Calculations on LiPdInF6 [P42nm] with DFT-HSE06 yield a calculated E_g of 4.19 eV.
With DFT-HSE06, we obtain for CeFe2Ge2 [I4/mmm] a calculated E_g of 0.00 eV. Experimentally, CeFe2Ge2 (I4/mmm) has a band gap of 0 eV (ThCr2Si2 type, a metal, no gap).
With DFT-HSE06, we obtain for Li2MgPd2Sn2 [R-3m] a calculated E_g of 0.00 eV.
With DFT-r2SCAN, we obtain for Ti8C5O3 [R-3m] a calculated E_g of 0.00 eV.
With DFT-HSE06, we obtain for C13H24OS2 [P21] a calculated E_g of 5.70 eV.
With DFT-HSE06, we obtain for Cs2TlCd2Cl7 [I4/mmm] a calculated E_g of 3.91 eV.
With DFT-HSE06, we obtain for LiAl(IO3)4 [P-1] a calculated E_g of 4.91 eV.
With DFT-HSE06, we obtain for C19H11NO2 [Pc] a calculated E_g of 2.12 eV.
Calculations on Al2GeSe [I-42d] with DFT-HSE06 yield a calculated E_g of 1.81 eV.
Calculations on Rb2AgEuF6 [P-1] with DFT-HSE06 yield a calculated E_g of 2.71 eV.
With r2SCAN+U+rVV10, we obtain for Tl2MgMnBr6 [P21/c] a calculated E_g of 3.66 eV.
With DFT-HSE06, we obtain for PdNb3S6 [P6322] a calculated E_g of 0.00 eV.
Calculations on CaMgPd [P-62m] with DFT-r2SCAN yield a calculated E_g of 0.00 eV.
Calculations on Ag2ScInO4 [P-3m1] with DFT-HSE06 yield a calculated E_g of 2.18 eV.
Calculations on Ba2N2Se [C2/c] with DFT-HSE06 yield a calculated E_g of 1.33 eV.
Calculations on Ba3InPu2O9 [P-3m1] with DFT-r2SCAN yield a calculated E_g of 0.00 eV.
Calculations on VBrCl3 [P21/m] with DFT-HSE06 yield a calculated E_g of 1.95 eV.
Calculations on Li3Pb2US6 [C2/m] with DFT-HSE06 yield a calculated E_g of 2.06 eV.
Calculations on Y2ScCu [Pnma] with DFT-r2SCAN yield a calculated E_g of 0.00 eV.
With DFT-HSE06, we obtain for Na2LiAlP2 [Cmce] a calculated E_g of 2.60 eV.
Calculations on BaAu2Zn9 [I41/amd] with DFT-r2SCAN yield a calculated E_g of 0.00 eV.
With DFT-HSE06, we obtain for mitrofanovite Pt3Te4 a calculated E_g of 0.00 eV. As measured, it has a band gap of 0 eV (trigonal layered mitrofanovite, metallic, no gap).
With DFT-HSE06, we obtain for Sr3Al2WO9 [P-3m1] a calculated E_g of 3.50 eV.
Calculations on Ca3Bi2O7 [Cmc21] with DFT-HSE06 yield a calculated E_g of 0.00 eV.
With DFT-HSE06, we obtain for Y2Fe6Ge3 [P-62m] a calculated E_g of 0.00 eV.
With DFT-HSE06, we obtain for CaScMgIn [F-43m] a calculated E_g of 0.00 eV.
Calculations on CaAg2Au4Al [R-3m] with DFT-r2SCAN yield a calculated E_g of 0.00 eV.
With DFT-HSE06, we obtain for FeThF6 [I4/mmm] a calculated E_g of 3.84 eV.
With DFT-HSE06, we obtain for C15H14Cl2CuN6O2 [P-1] a calculated E_g of 3.05 eV.
With DFT-HSE06, we obtain for Cs2MnBr5 [P4/mmm] a calculated E_g of 1.49 eV.
With DFT-HSE06, we obtain for Cs2LaNp3O12 [R-3m] a calculated E_g of 2.38 eV.
With r2SCAN+rVV10, we obtain for Ba8Rh2F [C2/m] a calculated E_g of 0.00 eV.